Task: estimate the DFT (PBEsol) result for the (001) surface of SnGeO4 (P-421m) (18.3 Å film).
Answer: ionization potential (IP) 5.83 eV

Q: What does DFT (PBEsol) give for the (100) surface of InAl2P3 (Imm2) (5.9 Å film)?
A: The ionization potential (IP) is 5.54 eV.

Task: estimate the RPBE result for a (110)-oriented gamma-CuBr surface (F-43m, no. 216) (11.9 Å thick).
Answer: ionization potential (IP) 5.25 eV

Task: estimate the r²SCAN+rVV10 result for a free-standing 2D crystal of MoWS2Se2 (Pm, no. 6) (1-layer slab) (remark: doubtful).
Answer: ionization potential (IP) 6.13 eV

Task: estimate the r2SCAN meta-GGA result for a (11-20)-oriented GaInBP3 surface (P3m1, no. 156) (7.5 Å thick).
Answer: ionization potential (IP) 5.30 eV

Q: What does revPBE give for a free-standing 2D crystal of SnGeSe2 (remark: doubtful: it relaxed to a cell whose proportions differ from the given one's by over 8%)?
A: The ionization potential (IP) is 4.69 eV.

Q: What does DFT (PBE) give for the (010) surface of GeCSi6 (Cm) (3.7 Å film)?
A: The ionization potential (IP) is 5.05 eV.

Q: What does BLYP+D3(BJ) give for the (11-20) facet of cadmoselite (CdSe) (8.6 Å thick)?
A: The ionization potential (IP) is 5.73 eV.
Measurements on CdSe (P63mc) find an ionisation energy of 6.62 eV (photoemission).